We ran GGA-PBEsol on cubic ZrIr₇ in Fm3̄m (+2% uniaxial strain along [110]) and found that its average DOS within approximately ±0.2 eV of the Fermi level is 0.748 states/eV per atom, its elastic strain energy is 8.973 meV/atom and its applied uniaxial stress (σ > 0 for tension) is 9.599 GPa.
When tetragonal Y₂Co₄Si₃P in P4mm (spins ferromagnetic) is calculated with r²SCAN, the total magnetic moment per atom is 0.14 μB/atom.
When Zn3SeTe2 in C2/c is calculated with MACE-MPA-0 (machine-learned potential) (remark: without LO-TO splitting), the maximum zone-center phonon frequency (no LO-TO splitting) is 181 1/cm.
We ran LAK on tetragonal Sr₂Au₃AlGe₄ in P4̄m2 (-0.8% uniaxial strain along [001]) and found that its average DOS within approximately ±0.2 eV of the Fermi level is 0.278 states/eV per atom.
When Hf2Mn4Al3 in P-3m1 (spins ferromagnetic) is calculated with r²SCAN, the V/N is 14.3 Å³ per atom.
When NaCl-type SrO is calculated with vdW-DF2, the V/N is 18.4 Å³ per atom. In experiments on it, the volume is 14.99 Å³/atom (diffraction).
When cubic Kr in Im3̄m is calculated with PET-MAD-S 1.6+D3(BJ) (machine-learned potential), the V/N is 48.4 Å³ per atom.
When hexagonal Fe₄ZnGaN₂ in P6̄m2 is calculated with PET-OMat-S (machine-learned potential) (remark: doubtful: it relaxed to a cell whose proportions differ from the given one's by over 8%), the formation enthalpy is -0.06 eV/atom.
When monoclinic Mg₃In₂P₄ in C2/c (at 6 GPa) is calculated with PBE0, the computed energy gap is 2.24 eV.
When rhombohedral CoPd in R3̄m (at 12 GPa) is calculated with GGA-PBEsol, the orbital part of the moment on the most strongly magnetic element is 0.092 Bohr magnetons.
When orthorhombic CH₃SiNO in Pnma is calculated with rVV10, the V/N is 12.2 Å³ per atom.
We ran PET-OMat-S (machine-learned potential) on tetragonal V₃Nb₂Al in P4/mmm and found that its isotropic shear modulus μ (Hill approximation) is 24.14 GPa, its VRH Young's modulus is 68.80 GPa, its elastic tensor component C11 is 221.5 GPa, its elastic tensor component C12 is 130.1 GPa, its elastic tensor component C13 is 111.0 GPa and its elastic tensor component C33 is 232.2 GPa.